Simulation summary

| crystal | symmetry | case | theory | remark | atomic volume [A^3/atom] | measured |
|---|---|---|---|---|---|---|
| Sr3AlAs3 | Cmce | -3% uniaxial strain along [100] | PET-OMAD-S (machine-learned potential) | - | 27.6 | unstrained Sr3AlAs3 (Cmce): volume = 28.48 Å³/atom (200 K, diffraction) |
| CoPdNi | P3m1 | - | GGA-PBE | - | 12.6 | - |
| ordered HfSn0.5Ge0.5O4 | No. 65 | +1.5% biaxial strain in the (010) plane | PET-MAD-S 1.6 (machine-learned potential) | - | 11.9 | - |
| CdZnGeO4 | Pmc21 | at 4 GPa | GGA-PBE | - | 10.8 | - |
| ZrBeSi | No. 194 | -0.75% biaxial strain in the (10-10) plane | CHGNet 0.3.0 (machine-learned potential) | - | 14.7 | - |
| InN | P63/mmc | - | rev-vdW-DF2 | - | 13.5 | InN (P63mc): volume = 15.39 Å³/atom (diffraction) |
| Bi2Te3 | No. 166 | +2% biaxial strain in the (0001) plane | GFN1-xTB (tight binding) | - | 30.6 | unstrained Bi2Te3 (R-3m): volume = 33.95 Å³/atom (diffraction) |
| ordered Hf0.4Ti0.6N | No. 139 | +2.4% uniaxial strain along [001] | PET-OMat-S (machine-learned potential) | - | 10.7 | - |
| W2MoSi6 | No. 69 | -0.8% uniaxial strain along [010] | GGA-PBE | - | 13.6 | - |
| Ni3Sn4 | No. 12 | - | LDA | - | 16.9 | volume = 17.86 Å³/atom (diffraction) |
| KCrGeO4 | No. 198 | - | PBE+U | - | 18.9 | - |
| ordered Hf0.5Zr0.5O2 | No. 166 | - | revTPSS | - | 10.9 | - |
| TaRuZn2 | No. 225 | - | GGA-PBEsol | - | 14.1 | - |
| α-quartz SiO2 | P3121 | - | PBEsol+D3 | - | 11.7 | volume = 12.55 Å³/atom (diffraction) |
| Cs2AgSbI6 | No. 123 | at 2 GPa | GGA-PBE | - | 41.1 | - |
| TiSi2O6 | No. 21 | - | GGA-PBE | - | 16.1 | - |
| LaYO3 | No. 156 | +0.75% uniaxial strain along [0001] | PET-OMAD-S+D3(BJ) (machine-learned potential) | - | 14.6 | - |
| RbC8 | P6/mmm | +1.5% biaxial strain in the (0001) plane | GGA-PBE | - | 14.0 | - |
| Co4GeSi3 | R3 | - | PET-OMat-S (machine-learned potential) | - | 11.3 | - |
| GeSi2O6 | No. 21 | +1% uniaxial strain along [010] | GGA-PBE | - | 14.9 | - |
| Rb2FCl | Pma2 | - | PET-OMat-S (machine-learned potential) | - | 33.1 | - |
| B2NP | No. 187 | at 1.5 GPa | GFN1-xTB (tight binding) | doubtful: it relaxed to a cell whose proportions differ from the given one's by over 8% | 11.3 | - |
| GaVC2 | No. 160 | - | GGA-PBEsol | doubtful | 12.1 | - |
| Sn3C5 | P-43m | - | LDA | - | 12.3 | - |